1. Mo₂W₃Ta (Cm, No. 8): DFT (r2SCAN) shortest Mo nearest-neighbour distance 2.738 angstrom, distance from molybdenum to the furthest atom in its first coordination sphere 2.773 angstrom
2. Ru₂LaP₂ (I4/mmm, No. 139): LAK density of electronic states g(E) within roughly 0.2 eV on either side of the Fermi level 0.526 states/eV per atom
3. CuO (P42/mmc), -2.25% biaxial strain in the (001) plane: DFT-PBE cell parameter a 2.891 angstrom, c lattice constant 5.270 angstrom, ρ 6.000 g/cm3, ⟨dNN⟩ 1.956 angstrom, shortest Cu nearest-neighbour distance 1.956 angstrom, distance from copper to the furthest atom in its first coordination sphere 1.956 angstrom; vs experiment: unstrained CuO (tenorite, C2/c): density 6.509 g/cm³ (299 K, X-ray density)
4. Zr₂HfSr₃O₉ (P4/mmm, No. 123), uniaxial strain ∥ [001]: -1%: DFT-PBEsol V/N 13.9 A^3/atom
5. WCoCd₂O₆ (P2₁/c, No. 14): PBE+U cell parameter a 5.436 angstrom, lattice parameter b 5.568 angstrom, c lattice constant 9.594 angstrom, conventional unit-cell parameter β 124.3 °
6. HfSi₅C₆ (Pm, No. 6): MACE-MPA-0 (machine-learned potential) G_VRH 69.10 GPa, Hill-averaged Young's modulus 184.1 GPa
7. BiAgSe₂ (P3m1, No. 156): DFT-PBEsol V/N 30.3 A^3/atom; vs experiment: BiAgSe2 (R-3m): volume 24.77 Å³/atom (diffraction)
8. Zn₅HgS₅Te (P3m1, No. 156): DFT-PBE V/N 22.5 A^3/atom
9. AlIn₂As₃ (I-4m2, No. 119), under biaxial strain of -3.6% in the (110) plane: HSE06@PBE calculated VBM–CBM gap 0.78 eV
10. Ti₃SrBa₂O₉ (Pm, No. 6), under biaxial strain of +1.2% in the (001) plane: B3LYP calculated direct band gap 4.043 eV
11. KAsSiO (R3m, No. 160): DFT-PBEsol hole eff. mass (directional harmonic avg.) 0.992 m0
12. HfAl₂SrO₆ (R32, No. 155): DFT (r2SCAN) V/N 10.2 A^3/atom
13. VTiSi4 (Amm2): DFT-PBEsol calculated VBM–CBM gap 0.00 eV
14. Hf₃Si₃N₈ (P-6, No. 174): MACE-MPA-0 (machine-learned potential) (remark: without LO-TO splitting) maximum zone-center phonon frequency (no LO-TO splitting) 788 1/cm
15. ordered W₀.₅Mo₀.₅S₃ (P4/mmm, No. 123): PET-MAD-S 1.6 (machine-learned potential) compression modulus 110 GPa
16. Nb: DFT (LDA) density of electronic states g(E) within roughly 0.2 eV on either side of the Fermi level 1.446 states/eV per atom, average band velocity magnitude at EF 5.841 10⁵ m/s